Simulation summary

formula; symmetry; case; theory; result; measured
high-pressure clinoenstatite (MgSiO3); C2/c; -0.75% biaxial strain in the (001) plane; PET-OMat-S (machine-learned potential); cell volume per atom 10.4 A^3/atom; unstrained MgSiO3 (Pbca): volume = 10.39 Å³/atom (diffraction)
NbV2Mo3; C2/m; -; WC; N(E) within ~0.2 eV of EF 0.777 states/eV per atom; -